crystal & symmetry & system & functional & real part of the complex refractive index at 589 nm with excitonic effects & expt. \\
\hline
Mg2GeO4 & Fd-3m & external pressure of 10 GPa & HSE06+BSE & 1.817 & Mg2GeO4 (Fd-3m) at ambient pressure: refractive index = 1.769 (powder, at 589 nm, grain immersion in white light) \\